germanium(IV) nitride (I-43d) | B3LYP | calculated maximum gap around the Fermi energy 3.834 eV | calculated ε(lowest unoccupied) − ε(highest occupied) 3.834 eV
PbSi3C4 (P3m1), Al substituting for Si (site 3 of 3), 1 in 12 | DFT (PBEsol) | calculated maximum gap around the Fermi energy 0.669 eV | calculated ε(lowest unoccupied) − ε(highest occupied) 0.000 eV
Sc3In2AlN6 (P3m1), neutral N vacancy (site 4 of 6), 36-atom cell | DFT (PBE) (remark: doubtful: the moment doesn't fit the electron count, so bands are partly filled on this k-mesh) | calculated maximum gap around the Fermi energy 0.672 eV | calculated ε(lowest unoccupied) − ε(highest occupied) 0.000 eV
CdZnSe2 (R3m), Ga incorporated on the Cd sublattice, 1 out of 7 | DFT (PBE) | calculated maximum gap around the Fermi energy 0.583 eV | calculated ε(lowest unoccupied) − ε(highest occupied) 0.000 eV [experimental value: undoped CdZnSe2 (alloy, F-43m): band gap 2.1 eV (experimental value quoted from Adachi's 2009 compilation)]
WMoS3Te (P3m1), neutral S-on-Te antisite defect, 24-atom supercell | optB88-vdW | calculated maximum gap around the Fermi energy 0.403 eV | calculated ε(lowest unoccupied) − ε(highest occupied) 0.403 eV
Lu2YN3 (Immm), neutral Y-on-Lu antisite defect, 30-atom supercell | HSEsol | calculated maximum gap around the Fermi energy 0.893 eV | calculated ε(lowest unoccupied) − ε(highest occupied) 0.893 eV
Ga2S2Te (I41md) | DFT (PBEsol) | calculated maximum gap around the Fermi energy 1.981 eV | calculated ε(lowest unoccupied) − ε(highest occupied) 1.981 eV
BST 50/50 (P4mm), neutral O monovacancy (site 3 of 4), 30-atom supercell | DFT (PBE) (remark: doubtful: the moment doesn't fit the electron count, so bands are partly filled on this k-mesh) | calculated maximum gap around the Fermi energy 1.970 eV | calculated ε(lowest unoccupied) − ε(highest occupied) 0.000 eV [experimental value: Ba0.5Sr0.5TiO3 (alloy, Pm-3m): optical gap 3.2 eV (film, spin-coated at 8000 rpm on Si, annealed at 850 C, Tauc plot from reflectance)]
monoclinic hafnium dioxide, neutral Hf monovacancy, 24-atom supercell | DFT (PBE) (remark: doubtful: the moment doesn't fit the electron count, so bands are partly filled on this k-mesh) | calculated maximum gap around the Fermi energy 3.766 eV | calculated ε(lowest unoccupied) − ε(highest occupied) 0.000 eV [experimental value: undoped HfO2 (monoclinic, P21/c): band gap 5.7 eV]
2H-molybdenum(IV) sulfide (P6_3/mmc), As incorporated on the S sublattice, +1.5% biaxial strain in the (0001) plane, 1/16 doping | DFT-LDA (remark: doubtful) | calculated maximum gap around the Fermi energy 0.280 eV
W2Mo2S7Te (P3m1) | HSEsol | calculated maximum gap around the Fermi energy 0.413 eV | calculated ε(lowest unoccupied) − ε(highest occupied) 0.413 eV
CrZrO3 (Pnma), N incorporated on the O sublattice (2-fold site), 8.33% N-doped | LAK (remark: not the ground state) | calculated maximum gap around the Fermi energy 0.874 eV | calculated ε(lowest unoccupied) − ε(highest occupied) 0.000 eV
RbCuO (I4/mmm), N incorporated on the O sublattice, 8.33% N-doped | DFT (PBEsol) | calculated maximum gap around the Fermi energy 0.695 eV | calculated ε(lowest unoccupied) − ε(highest occupied) 0.443 eV
MgZnO2 (Cm), La incorporated on the Mg sublattice, 11.1% lanthanum-substituted, -2% equibiaxial strain in (10-10) ∥ cubic {211} | DFT (PBE) | calculated maximum gap around the Fermi energy 1.466 eV | calculated ε(lowest unoccupied) − ε(highest occupied) 0.000 eV [experimental value: Mg0.5Zn0.5O (alloy): band gap 4.5 eV (film, metastable solid solution)]
trigonal elemental selenium | DFT-LDA (remark: doubtful: the result may owe much to the strain of another method's geometry) | calculated maximum gap around the Fermi energy 0.410 eV | calculated ε(lowest unoccupied) − ε(highest occupied) 0.410 eV [experimental value: band gap 1.8 eV (grey (trigonal))]
Ga6AlP2As5 (R3m), Se incorporated on the P sublattice (next to 4 Ga), 16.7% Se-doped | DFT (PBEsol) | calculated maximum gap around the Fermi energy 0.477 eV | calculated ε(lowest unoccupied) − ε(highest occupied) 0.000 eV
cubic barium dichloride | HSE06 hybrid DFT | calculated maximum gap around the Fermi energy 6.751 eV | calculated ε(lowest unoccupied) − ε(highest occupied) 6.751 eV
InGa3P3As (P3m1), neutral As monovacancy, 32-atom supercell | HSE06+D3(BJ) | calculated maximum gap around the Fermi energy 0.428 eV | calculated ε(lowest unoccupied) − ε(highest occupied) 0.000 eV
Mg2Ga3AlO8 (Cm), neutral O monovacancy (site 6 of 6), 28-atom supercell | PBE+D3 | calculated maximum gap around the Fermi energy 1.691 eV | calculated ε(lowest unoccupied) − ε(highest occupied) 1.691 eV
LiCl (P3m1) | vdW-DF-cx | calculated maximum gap around the Fermi energy 5.979 eV | calculated ε(lowest unoccupied) − ε(highest occupied) 5.979 eV [experimental value: LiCl (phase not stated): band gap 9.4 eV (minimum gap)]
Mg4SSe2Te (Cm) | DFT-LDA | calculated maximum gap around the Fermi energy 1.772 eV | calculated ε(lowest unoccupied) − ε(highest occupied) 1.772 eV
orthorhombic lead monoxide, Sb incorporated on the Pb sublattice, 1 out of 16 | rVV10 | calculated maximum gap around the Fermi energy 1.686 eV | calculated ε(lowest unoccupied) − ε(highest occupied) 0.000 eV [experimental value: undoped PbO (massicot, Pbcm): band gap 2.8 eV]
Al4P3As (P-4m2), neutral P vacancy (site 2 of 2), under +1.5% of biaxial strain in the (001) plane, 32-atom cell | HSE03 (remark: doubtful) | calculated maximum gap around the Fermi energy 1.008 eV | net μ_spin per cell 1 μB
B3As2Sb (Imm2), Te substituting for As, 1 in 10 | DFT (PBE) | calculated maximum gap around the Fermi energy 0.755 eV | calculated ε(lowest unoccupied) − ε(highest occupied) 0.000 eV
gallium(III) arsenide | revTPSS | calculated maximum gap around the Fermi energy 0.617 eV | calculated ε(lowest unoccupied) − ε(highest occupied) 0.617 eV [experimental value: band gap 1.43 eV (bulk)]
HfSnS3Se (P3m1), neutral S vacancy (site 2 of 3), 24-atom cell | PBEsol0 (remark: doubtful: the moment doesn't fit the electron count, so bands are partly filled on this k-mesh) | calculated maximum gap around the Fermi energy 0.806 eV | calculated ε(lowest unoccupied) − ε(highest occupied) 0.000 eV | net μ_spin per cell 1.5 μB | largest on-site spin moment 0.187 μB
Zr3N2O3 (Cmc2_1), C incorporated on the N sublattice (4-fold site), 25% C-doped | DFT (PBEsol) | calculated maximum gap around the Fermi energy 1.731 eV
tetragonal Ru2Si3 (P-4c2) | r2SCAN meta-GGA | calculated maximum gap around the Fermi energy 0.456 eV | calculated ε(lowest unoccupied) − ε(highest occupied) 0.456 eV [experimental value: band gap 0.44 eV (high-temperature, thermal gap)]
paratellurite (tellurium(IV) oxide), neutral O monovacancy, 24-atom supercell | DFT (PBE) | calculated maximum gap around the Fermi energy 1.403 eV | calculated ε(lowest unoccupied) − ε(highest occupied) 1.403 eV [experimental value: undoped TeO2 (P41212): optical gap 3.5 eV]
GaAl2P2As (P3m1), Hg incorporated on the Al sublattice (next to 3 As and 1 P), 1 out of 8 | DFT (PBEsol) (remark: doubtful: the moment doesn't fit the electron count, so bands are partly filled on this k-mesh) | calculated maximum gap around the Fermi energy 0.790 eV | calculated ε(lowest unoccupied) − ε(highest occupied) 0.000 eV
In4AlP3As2 (R3m), C incorporated on the P sublattice (next to 3 Al and 1 In), 11.1% C-doped | r2SCAN+D3(BJ) | calculated maximum gap around the Fermi energy 0.819 eV | calculated ε(lowest unoccupied) − ε(highest occupied) 0.000 eV
cubic Hf3N4 (I-43d), S substituting for N, 1 in 16 | PW91 | calculated maximum gap around the Fermi energy 1.038 eV | calculated ε(lowest unoccupied) − ε(highest occupied) 0.000 eV [experimental value: undoped Hf3N4 (I-43d): band gap 1.8 eV (at an unstated temperature, by x-ray absorption and emission)]